Experiment gives unstrained FeAl (Pm-3m) an ordered moment of 0 μB (for Fe). MN15-L predicts that B2 iron monoaluminide (under +1.5% shear between [001] and [110]) has a density of states within about 0.2 eV of the Fermi energy of 1.217 states/eV per atom, a Fermi-surface average of vF of 3.149 10⁵ m/s, a spin polarisation near the Fermi level of -79.40 % and a maximum local spin moment of 2.418 μ_B.

HSE12s gives rhombohedral SrCoCuZn (R3m) a theoretical band-gap energy of 0.00 eV.